Computed values

* BaPt<sub>2</sub>Cu<sub>4</sub> [I4/mmm, No. 139]: DFT (PBEsol) (remark: without LO-TO splitting) highest phonon wavenumber at q = 0 (without LO–TO splitting) 231 cm^-1
* 1:2 ordered perovskite Ba<sub>3</sub>CaTa<sub>2</sub>O<sub>9</sub>: r2SCAN meta-GGA (remark: without LO-TO splitting) highest phonon wavenumber at q = 0 (without LO–TO splitting) 827 cm^-1
* BaGa3Sn [I4mm]: r2SCAN meta-GGA (remark: without LO-TO splitting) highest phonon wavenumber at q = 0 (without LO–TO splitting) 176 cm^-1
* antiperovskite Sc<sub>3</sub>InN, -3.6% uniaxial deformation along [110]: HISS (remark: without LO-TO splitting) highest phonon wavenumber at q = 0 (without LO–TO splitting) 529 cm^-1
* LaScPt<sub>2</sub>Zn [I-4m2, No. 119], ε<sub>biax</sub> = +3% in the (001) plane, all other strains zero: PET-OMAD-S (machine-learned potential) (remark: without LO-TO splitting) highest phonon wavenumber at q = 0 (without LO–TO splitting) 218 cm^-1
* PtAu<sub>3</sub> [Pm-3m, No. 221], in the PtPd<sub>3</sub> lattice: PET-MAD-S 1.6 (machine-learned potential) (remark: without LO-TO splitting) highest phonon wavenumber at q = 0 (without LO–TO splitting) 209 cm^-1
* L12 Pd<sub>3</sub>Sn, ε<sub>biax</sub> = +3.6% in the (001) plane, all other strains zero: vdW-DF2 (remark: without LO-TO splitting) highest phonon wavenumber at q = 0 (without LO–TO splitting) 131 cm^-1
* SrCu<sub>4</sub>Sb<sub>2</sub> [R-3m, No. 166]: PET-OMat-S (machine-learned potential) (remark: without LO-TO splitting) highest phonon wavenumber at q = 0 (without LO–TO splitting) 184 cm^-1
* CaLaAuZn [F-43m, No. 216]: HSE06 hybrid DFT (remark: without LO-TO splitting) highest phonon wavenumber at q = 0 (without LO–TO splitting) 173 cm^-1
* tetragonal scheelite BiVO<sub>4</sub>, -1% uniaxial deformation along [001]: DFT (PBEsol) (remark: without LO-TO splitting) highest phonon wavenumber at q = 0 (without LO–TO splitting) 809 cm^-1 [lab value: unstrained BiVO4 (monoclinic, C2/c): highest zone-centre phonon 825 cm⁻¹ (powder, Raman spectroscopy)]
* Ba₂LaRuO₆ [P-1], at 16 GPa: DFT (PBEsol) (remark: not the ground state; without LO-TO splitting) highest phonon wavenumber at q = 0 (without LO–TO splitting) 814 cm^-1
* LaPtAs [I4<sub>1</sub>md, No. 109], ε<sub>biax</sub> = +3% in the (110) plane, all other strains zero: DFT (PBEsol) (remark: without LO-TO splitting) highest phonon wavenumber at q = 0 (without LO–TO splitting) 206 cm^-1